First-principles data

We ran PBE on vanadyl molybdate (VMoO5) (space group P4/n, tetragonal) and found that its computed smallest direct gap is 0.71 eV. In experiments on it, the band gap is 1.6 eV (photoacoustic spectroscopy).

When Cs2HgSn3S8 (space group P212121) is calculated with SCAN, the enthalpy of formation is -0.71 eV atom⁻¹.

When tolbachite (cupric chloride) is calculated with r2SCAN, the spin moment of copper is 0.56 μB. As measured, CuCl2 (C2/m) has an ordered moment of 0.5 μB (for Cu, at 2 K, by neutron diffraction, on a powder).

We ran PBE on CsHoZnTe3 (space group Cmcm) and found that its enthalpy of formation is -1.10 eV atom⁻¹.

We ran HSE06 with spin-orbit coupling on CaV2O6 (space group C2/m) (on the r2SCAN structure) and found that its computed energy gap is 4.51 eV.

When YNiSi3 (space group Cmmm) is calculated with revTPSS, the cell volume per atom is 15.9 Å³ per atom. When YNiSi3 (Amm2) is measured, the volume is 16.59 Å³/atom (diffraction).

When PbHfO3 (space group Pbam) is calculated with r2SCANh, the ε(0) is 93.8. Experimentally, PbHfO3 (Pbam) has a static permittivity of 90 (powder).

We ran r2SCAN0 on rutile-type osmium dioxide and found that its enthalpy of formation is -1.09 eV atom⁻¹. In the lab, it shows a formation enthalpy of -295 kJ/mol, or -1.019 eV/atom (tetragonal, 298 K).

When copper(II) sulfate (CuSO4) (space group Pnma, orthorhombic) is calculated with PBE (remark: in its own antiferromagnetic order), the net magnetic moment μ is 0.00 μB/atom.

When cerium hexaboride (CeB6) (space group Pm-3m, cubic) is calculated with SCAN, the cell parameter a is 4.119 Å. In experiments on it, a = 4.13 Å (D2_1 (CaB6 type)).

When CdEuGeS4 (space group Ama2, orthorhombic) is calculated with BLYP, the cell volume per atom is 26.4 Å³ per atom.

When Co3LuB2 (space group P6/mmm, hexagonal) is calculated with HSEsol, the enthalpy of formation is -0.35 eV atom⁻¹.

We ran r2SCAN on anatase titania (space group I41/amd, tetragonal) and found that its cell parameter a is 3.778 Å and its length of lattice vector c is 9.583 Å. As measured, it has a = 3.784, c = 9.515 Å (anatase).

We ran AM05 on FeAl2O4 (space group Fd-3m) and found that its cell volume per atom is 9.6 Å³ per atom. Measurements on it find a volume of 9.69 Å³/atom (diffraction).

We ran HSE06+D3 on BiNbO4 (space group Pnna) and found that its cell parameter a is 5.637 Å, its lattice constant b is 11.589 Å and its length of lattice vector c is 4.951 Å. When it is measured, a = 5.683, b = 11.717, c = 4.985 Å (diffraction, on the paper's own axes).

We ran r2SCANh on silver orthoperiodate (Ag5IO6) (space group R-3c, rhombohedral) and found that its cell parameter a is 5.901 Å and its length of lattice vector c is 32.416 Å. As measured, it has a = 5.937, c = 32.147 Å (diffraction).